formula, space group, case, method, result, lab value
Nb3W2, C2/m, on the lattice of V3W2, HSE06 hybrid DFT, electronic DOS in a window of about ±0.2 eV centered on the Fermi energy 0.436 states/eV per atom, -
CaZnOTe, P63mc, on the lattice of SrZnOTe, DD-r²SCANH, computed band gap 3.0 eV, -
In4Al2Sb3As3, P-4m2, -2.4% biaxial strain in the (001) plane, DFT (PBEsol), cell volume per atom 29 A^3/atom, -
Pd2PtB2, C2, -, HSE06 hybrid DFT, cell volume per atom 12 A^3/atom, -
Ge2ZrF8, C2/m, +1% uniaxial strain along [010], rev-vdW-DF2, cell volume per atom 16 A^3/atom, -
Cd3ZnS2Te2, P3m1, -, Stillinger-Weber (force field), Voigt–Reuss–Hill shear modulus 27.50 GPa; E_VRH 70.45 GPa; C11 87.97 GPa; C12 34.50 GPa; C13 34.54 GPa; C33 100.5 GPa, -
cubic Hf3N4, I-43d, -1.5% biaxial strain in the (110) plane, DFT (PBEsol), cell volume per atom 10 A^3/atom, unstrained Hf3N4 (I-43d): volume = 10.75 Å³/atom (diffraction)
CrFeRhGe, F-43m, -, MACE-MPA-0 (machine-learned potential), cell volume per atom 13 A^3/atom, -